orthorhombic CdBaGeS4 (Fdd2); r2SCAN+rVV10; net magnetization: 0.0 μB/atom
cubic V2Ta4C (Fd-3m); r²SCAN; V/N: 15 Å³/atom
Al10Si2P7 (I-4m2); r²SCAN; ρ_calc: 2.33 g/cm^3; decomposition energy (negative if stable): 64 meV per atom; cohesive energy Ec: 4.11 eV/atom; DOS at the Fermi level: 0.09 per eV per atom
tetragonal RuCoSi3 (P-4c2); r²SCAN; maximum atomic magnetic moment μ_max: 0.85 Bohr magnetons; spontaneous magnetization: 0.14 T; absolute spin polarisation at the Fermi level: 25 %; FM stabilisation energy against the most favourable competing order: 5 meV per magnetic atom
monoclinic indium monosulfide (C2/m); r²SCAN; V/N: 27 Å³/atom; vs measured: InS (Pnnm): volume = 23.29 Å³/atom (diffraction)
orthorhombic ZnPrRbS3 (Pnma); r2SCAN+rVV10 (remark: 4f levels left out); calculated band gap Eg: 2.5 eV
Hf2IrAl3 (P63/mmc), (10-10) surface; GGA-PBEsol; vacuum work function: 3.9 eV
orthorhombic Ti3O3F6·H2O (Cmm2); r2SCANh; V/N: 12 Å³/atom
monoclinic MnY2O5 (C2/m); r²SCAN; ρ_calc: 5.07 g/cm^3; decomposition energy (negative if stable): 32 meV per atom; cohesive energy Ec: 6.41 eV/atom
hexagonal WZnN2 (P6_3mc), temperature: 300; HSE; c-axis lattice thermal conductivity at room temperature from the Boltzmann transport equation with HSE06: 14.45 W m-1 K-1
cubic In3CsF6 (Fm-3m); r2SCAN+rVV10; transport spin polarization (negative if minority spins dominate): 0.00 %; rms Fermi velocity: 3.89 10⁵ m/s; min. plasma freq. over all directions: 1.08 eV; electron mean free path–resistivity product λρ_0: 172.5 10⁻¹⁶ Ω m²; ρ × λ (best axis): 172.5 10⁻¹⁶ Ω m²; resistivity–mean free path product along the least favorable axis: 172.5 10⁻¹⁶ Ω m²
orthorhombic Ga6LiSi (Imma); strained cells' stresses (r2SCAN+rVV10); longitudinal elastic constant cl (input to AMSET): 108 GPa
orthorhombic MgCsH3 (Pnma); HSE; calculated Eg^dir: 4.59 eV
triclinic Bi4O2F10 (P-1); r2SCAN+rVV10; V/N: 13 Å³/atom
Mo2Te3Se (P63/mmc), temperature: 900, bands: hse06, carriers: electrons, doping: 19; AMSET without the carriers' screening of phonons (r2SCAN's bands fitted to HSE06's, with spin-orbit coupling); n-type carrier mobility at 900 K computed with AMSET: 58 cm²/Vs; AMSET-calculated n-type mobility at 900 K along the axis with the second-highest mobility: 61 cm²/Vs; ratio of POP to total scattering rate for electrons in the pristine crystal at T = 900 K: 84 %; polar optical phonon scattering rate of electrons in the pure crystal at 900 K: 22.1 per ps; μe (n = 10¹⁹ cm⁻³, 900 K, AMSET): 35 cm²/Vs; AMSET n-type conductivity at 900 K for n = 10¹⁹ cm⁻³: 56 S/cm
orthorhombic lithium metaborate (Pna2_1), temperature: 80; r²SCAN; c-axis lattice thermal conductivity at 80 K from the Boltzmann transport equation with r2SCAN: 754.29 W m-1 K-1
Mg2FeIrO6 (R3); r²SCAN; modulus of elasticity in shear: 82 GPa; modulus of elasticity in tension: 213 GPa
rhombohedral Ta2HfN2 (R-3m); r²SCAN; heat of formation: -1.1 eV/atom
CuCdAlS3 (Cm); HSE; calculated band gap Eg: 1.9 eV
monoclinic Sn2PbGeTe4 (Cm), (102) slab; r2SCAN+rVV10; γ_surf: 0.4 J m⁻²
rhombohedral cesium germanium iodide (R3m); r²SCAN; high-frequency dielectric constant: 6.74
orthorhombic Cu2Nb3Hf2 (Cmmm); r²SCAN; net magnetization: 0.0 μB/atom
Li2VHO2 (P-3m1); r²SCAN; ρ_calc: 3.14 g/cm^3; decomposition energy (negative if stable): 27 meV per atom; cohesive energy Ec: 4.49 eV/atom
tetragonal TaMgN2 (I4_1/amd); Meep, on r2SCAN; polarization extinction ratio (PER) of the wire grid at 193 nm: 35.5 dB; WGP transmission T (λ = 193 nm): 25 %